Calculated properties

compound; space group; system; lab value; method; remark; valence band maximum below the vacuum level [eV]
CaC2-I; I4/mmm; (110) surface, 10.8 Å film; -; PBEsol; -; 4.9
InGaZnO4 (indium gallium zinc oxide); R3m; (11-20) facet, 6.6 Å film; -; r2SCAN; -; 6.5
Bi2Te2S; -; 2D slab; -; PBEsol; -; 5.5
Na3Cl2Br; P-6m2; (11-20) facet, 4.0 Å film; -; PBEsol+D3; -; 6.5
InGaSe2; -; 2D slab; -; r²SCAN+rVV10; doubtful; 5.5
PbSe (lead monoselenide); Cmcm; 2D slab, 3 layers; -; rev-vdW-DF2; -; 4.6
SnGe2Se2Te; P3m1; (11-20) facet, 4.2 Å film; -; optB88-vdW; -; 5.1
yttrium monoaluminate perovskite; -; (100) facet, 5.3 Å film; -; LDA; -; 6.0
ZnGaPS; R3m; (11-20) surface, 3.8 Å film; -; PBEsol; -; 5.8
HfO2 (hafnium(IV) oxide); -; film, in (100) orientation,, about 8 Å thick, with Se for the outermost O; -; PBE; -; 5.7
SnGe2SeTe2; Cm; (010) facet, 8.5 Å film; -; HSE06@PBE; -; 5.0
chalcopyrite copper indium selenide; -; (110) facet, 6.2 Å film; CuInSe2 (I-42d): ionisation energy = 5.65 eV (single crystal, (011) face, photoelectron spectroscopy); LDA; -; 5.4
HfZrO4 (hafnium zirconate); I-4m2; (100) facet, 8.0 Å film; -; PBE; -; 6.7
In2PAs; R3m; (11-20) facet, 10.6 Å film; -; PBEsol; -; 5.0
PbZnPF; P4/nmm; (100) facet, 5.9 Å film; -; PBEsol; -; 4.8
Al5P2As3; R3m; (11-20) facet, 4.0 Å film; -; rSCAN; -; 6.1